Calculated properties

With r2SCAN, we obtain for the point defect Ge_As in Co₂AsO₄Cl (space group #11) (1 in 4) an a of 4.944 angstrom, a lattice constant b of 6.632 angstrom, a lattice parameter c of 6.768 angstrom, an average bond length at the dopant site (4 nearest neighbors) of 1.755 angstrom and a volumetric strain based on volume per atom of -0.346 %. Calculations on Al7NAs6 (space group R3) with r2SCAN yield an a of 10.22 angstrom and a lattice parameter c of 9.495 angstrom. Calculations on ZrRhSb (space group F-43m) with r2SCAN yield an a of 6.298 angstrom. In the lab, it shows a = 6.261 Å (MgAgAs type (half-Heusler)). Calculations on the point defect Mn_Cr in FeCrY₂ (space group #160) (1 in 7) with r2SCAN yield an a of 3.724 angstrom, a lattice parameter c of 22.49 angstrom, an average bond length at the dopant site (3 nearest neighbors) of 2.142 angstrom and a volumetric strain based on volume per atom of -0.314 %. With r2SCAN, we obtain for Mo₂V (space group #11) an a of 2.708 angstrom, a lattice constant b of 4.370 angstrom, a lattice parameter c of 7.506 angstrom, a density of 9.078 g/cm3, a mean NN distance of 2.600 angstrom and a conventional unit-cell parameter β of 90.42 °. With PBEsol, we obtain for Rh₆SmGe₄ (space group #187) an a of 7.137 angstrom and a lattice parameter c of 3.818 angstrom. In the lab, Rh6SmGe4 (P-6m2) shows a = 7.143, c = 3.826 Å (X-ray diffraction). With r2SCAN, we obtain for the point defect Se_S (next to 3 Cd and 1 Mn) in MnCd₄S₅ (space group #82) (1 in 15) an a of 9.224 angstrom, a lattice parameter c of 5.838 angstrom, an average bond length at the dopant site (4 nearest neighbors) of 2.612 angstrom and a volumetric strain based on volume per atom of 0.916 %. With PBEsol, we obtain for Ni₁₃Ti₃ (space group #187) an a of 5.004 angstrom and a lattice parameter c of 8.160 angstrom. With r²SCAN+D3(BJ), we obtain for S substituting for Se (site 1 of 2) in Pd3Se4 (space group R-3m) (1 in 16) an a of 3.735 angstrom, a lattice parameter c of 33.48 angstrom, an average bond length at the dopant site (3 nearest neighbors) of 2.421 angstrom and a volumetric strain based on volume per atom of -0.666 %. With PBEsol, we obtain for NiCo₆Si₇ (space group #12) an a of 16.10 angstrom, a lattice constant b of 3.885 angstrom and a lattice parameter c of 4.776 angstrom. With r2SCAN, we obtain for Cu₄CsS₃ (space group #123) an a of 3.942 angstrom and a lattice parameter c of 9.705 angstrom. In the lab, it shows a = 3.975, c = 9.689 Å. With r2SCAN, we obtain for SnPbSSe (space group #8) an a of 14.78 angstrom, a lattice constant b of 4.159 angstrom and a lattice parameter c of 8.958 angstrom. With r2SCAN, we obtain for the point defect As_Te in K₂RbTeH (space group #123) (1 in 8) an a of 5.394 angstrom, a lattice parameter c of 5.536 angstrom, an average bond length at the dopant site (12 nearest neighbors) of 3.831 angstrom and a volumetric strain based on volume per atom of 0.126 %. Calculations on the point defect Ba_Sr in PtYCa₂Sr (space group #10) (1 in 6) with PBEsol yield an a of 5.424 angstrom, a lattice constant b of 5.683 angstrom, a lattice parameter c of 5.685 angstrom, an average bond length at the dopant site (12 nearest neighbors) of 3.993 angstrom and a volumetric strain based on volume per atom of 0.332 %. Calculations on Ge substituting for P (site 4 of 8) in InGa2AlP4 (space group P1) (1 in 16) with r2SCAN yield an a of 3.908 angstrom, a lattice constant b of 6.968 angstrom, a lattice parameter c of 13.67 angstrom, an average bond length at the dopant site (4 nearest neighbors) of 2.429 angstrom and a volumetric strain based on volume per atom of 0.767 %. Calculations on the point defect Zn_Li in LiSbS₂ (space group #148) (16.7% Zn) with r2SCAN yield an a of 14.11 angstrom, a lattice parameter c of 9.301 angstrom, an average bond length at the dopant site (6 nearest neighbors) of 2.728 angstrom and a volumetric strain based on volume per atom of 0.584 %. Calculations on the point defect Sc_Zn (site 2 of 3) in 6H-zinc sulfide (1 in 18) with r2SCAN yield an a of 3.834 angstrom, a lattice parameter c of 18.77 angstrom, an average bond length at the dopant site (4 nearest neighbors) of 2.493 angstrom and a volumetric strain based on volume per atom of 1.934 %. Calculations on TaSi₃C₄ (space group #38) with r2SCAN yield an a of 3.146 angstrom, a lattice constant b of 6.414 angstrom and a lattice parameter c of 9.021 angstrom. Calculations on WNb₅ (space group #65) with r2SCAN yield an a of 4.630 angstrom, a lattice constant b of 13.97 angstrom and a lattice parameter c of 3.265 angstrom. With r2SCAN, we obtain for the point defect Zr_Ti in Bi₄Ti (space group #15) (1 in 6) an a of 10.33 angstrom, a lattice constant b of 10.31 angstrom, a lattice parameter c of 5.725 angstrom, an average bond length at the dopant site (10 nearest neighbors) of 3.046 angstrom and a volumetric strain based on volume per atom of 0.684 %. With PBEsol, we obtain for Nb substituting for Np in NpSi2 (space group C2/c) (1 in 8) an a of 5.424 angstrom, a lattice constant b of 5.419 angstrom, a lattice parameter c of 7.523 angstrom, an average bond length at the dopant site (12 nearest neighbors) of 2.933 angstrom and a volumetric strain based on volume per atom of -2.179 %. With r2SCAN, we obtain for AgGeTaO₅ (space group #15) an a of 6.910 angstrom, a lattice constant b of 9.010 angstrom and a lattice parameter c of 7.466 angstrom. With rVV10, we obtain for P substituting for Te (site 2 of 3) in Sb4Se3Te3 (space group Cm) (1 in 9) an a of 7.337 angstrom, a lattice constant b of 4.214 angstrom, a lattice parameter c of 19.84 angstrom, an average bond length at the dopant site (3 nearest neighbors) of 2.666 angstrom and a volumetric strain based on volume per atom of -1.820 %. Calculations on NbTe₂ (niobium ditelluride) (space group #8) with r²SCAN+D3(BJ) yield an a of 6.378 angstrom, a lattice constant b of 3.682 angstrom, a lattice parameter c of 7.184 angstrom, a density of 7.176 g/cm3, a mean NN distance of 2.795 angstrom and an average bond length from Te to its 3 closest atoms of 2.796 angstrom. In the lab, NbTe2 (C2/m) shows a density of 7.6 g/cm³. With r2SCAN, we obtain for the point defect Pt_Ru in GaRu₂B (space group #15) (1 in 12) an a of 2.960 angstrom, a lattice constant b of 10.91 angstrom, a lattice parameter c of 5.896 angstrom, an average bond length at the dopant site (3 nearest neighbors) of 2.271 angstrom and a volumetric strain based on volume per atom of 0.803 %. With r2SCAN, we obtain for VCoSi (space group P63mc) an a of 3.846 angstrom, a lattice parameter c of 5.686 angstrom, a density of 6.290 g/cm3, a mean NN distance of 2.320 angstrom and a shortest interatomic distance d_min of 2.284 angstrom. With PBEsol, we obtain for the point defect Re_Fe in L12 PtFe₃ (space group #221) (1 in 24) (remark: doubtful) an a of 3.669 angstrom, an average bond length at the dopant site (12 nearest neighbors) of 2.591 angstrom and a volumetric strain based on volume per atom of -0.326 %. With r2SCAN, we obtain for BiAuO₂ (space group #12) an a of 12.12 angstrom, a lattice constant b of 3.595 angstrom and a lattice parameter c of 6.749 angstrom. Calculations on the point defect Pb_W in 2H-tungsten disulfide (space group #194) (1 in 8) with r²SCAN+D3(BJ) yield an a of 3.263 angstrom, a lattice parameter c of 12.27 angstrom, an average bond length at the dopant site (6 nearest neighbors) of 2.601 angstrom and a volumetric strain based on volume per atom of 4.891 %. With PBEsol, we obtain for InPdGd (space group #157) an a of 7.588 angstrom and a lattice parameter c of 3.887 angstrom. Calculations on Si substituting for Ge in Cr3GeC (space group Cmcm) (1 in 6) with PBEsol yield an a of 2.835 angstrom, a lattice constant b of 10.08 angstrom, a lattice parameter c of 7.558 angstrom, an average bond length at the dopant site (8 nearest neighbors) of 2.475 angstrom and a volumetric strain based on volume per atom of -0.700 %. With r2SCAN, we obtain for Co₇Nb (space group #225) an a of 7.169 angstrom.